rock-salt MgO by revPBE+D3(BJ) → mean atomic volume 9 Å^3/atom; vs experiment: volume 9.33 Å³/atom (298 K, diffraction)
Ta5AuS in F-43m, neutral Au vacancy, 28-atom cell, from the pure elements by PBE → formation enthalpy 2.2 eV
monoclinic ordered CdSnAs1.5P0.5 in C2, monoclinic by PET-OMAD-S (machine-learned potential) → mean atomic volume 27 Å^3/atom
ordered Sn0.25Ge0.75S, 2D slab by revPBE (remark: doubtful) → ionization energy 5.2 eV
tetragonal Al2CuAg in P4mm, tetragonal, (110) face, film thickness 4.0 Å by r2SCAN (remark: doubtful: it includes the strain energy of another functional's geometry) → γ_surf 1.1 J m⁻²
monoclinic InAl2Sc3N6 in Cm, monoclinic by HSE06 (remark: doubtful: it includes the strain energy of another functional's geometry) → enthalpy of mixing ΔH_mix from the C2/m end members Sc5InN6 and Al5InN6 65.54 meV atom⁻¹
beta-Sn3N4 in P63/m, (0001) surface, 3.4 Å film by PBEsol → conduction band minimum below the vacuum level 4.9 eV
Au6SbAsS6 in R3 by SevenNet-l3i5 (machine-learned potential) → bulk modulus B 18 GPa